Simulation summary

Task: estimate the GFN1-xTB (tight binding) result for In6As5Sb (#156) (remark: without LO-TO splitting).
Answer: highest phonon wavenumber at q = 0 (without LO–TO splitting) 238 1/cm

Task: estimate the DFT (PBEsol) result for Li2CN2 (#139) (-1% biaxial strain in the (001) plane) (remark: without LO-TO splitting).
Answer: highest phonon wavenumber at q = 0 (without LO–TO splitting) 2080 1/cm
Experimentally, unstrained Li2CN2 (I4/mmm) has a highest zone-centre phonon of 2035 cm⁻¹ (powder, diffuse-reflectance FTIR).

Task: estimate the DFT (PBEsol) result for CuTlTe2 (#115) (remark: without LO-TO splitting).
Answer: highest phonon wavenumber at q = 0 (without LO–TO splitting) 173 1/cm

Task: estimate the MACE-MPA-0 (machine-learned potential) result for Pt3CuSi6 (R-3m) (remark: without LO-TO splitting).
Answer: highest phonon wavenumber at q = 0 (without LO–TO splitting) 307 1/cm

Task: estimate the PET-OMat-S (machine-learned potential) result for Pb2CaNAs (#123) (remark: without LO-TO splitting).
Answer: highest phonon wavenumber at q = 0 (without LO–TO splitting) 371 1/cm

Q: What does DFT (PBEsol) give for ordered Mg2SnS0.5Te2.5 (#156) (remark: without LO-TO splitting)?
A: The highest phonon wavenumber at q = 0 (without LO–TO splitting) is 269 1/cm.

Task: estimate the DFT-LDA result for CO2 (#136) (at 1 GPa) (remark: without LO-TO splitting).
Answer: highest phonon wavenumber at q = 0 (without LO–TO splitting) 2386 1/cm
When CO2 (alpha-CO2 (cubic), Pa-3) is measured, the highest zone-centre phonon is 2344 cm⁻¹ (film, 65 K, infrared transmission spectroscopy).

Task: estimate the MACE-MPA-0 (machine-learned potential) result for Cr4BC (#97) (remark: without LO-TO splitting).
Answer: highest phonon wavenumber at q = 0 (without LO–TO splitting) 633 1/cm

Q: What does r2SCAN+D3(BJ) give for C5H9NO3S (#1) (at 3 GPa) (remark: without LO-TO splitting)?
A: The highest phonon wavenumber at q = 0 (without LO–TO splitting) is 3454 1/cm.
Experimentally, C5H9NO3S (P1) at ambient pressure has a highest zone-centre phonon of 3390 cm⁻¹ (FTIR).

Q: What does MACE-MPA-0+D3(BJ) (machine-learned potential) give for C6H12N2S4 (#2) (at 2 GPa) (remark: doubtful: it relaxed to a cell whose proportions differ from the given one's by over 8%; without LO-TO splitting)?
A: The highest phonon wavenumber at q = 0 (without LO–TO splitting) is 3196 1/cm.

Task: estimate the SevenNet-l3i5 (machine-learned potential) result for Mn2Pd5Co (#156) (remark: without LO-TO splitting).
Answer: highest phonon wavenumber at q = 0 (without LO–TO splitting) 326 1/cm

Q: What does DFT (PBEsol) give for Ru3Mo3Ni2 (#99) (remark: without LO-TO splitting)?
A: The highest phonon wavenumber at q = 0 (without LO–TO splitting) is 242 1/cm.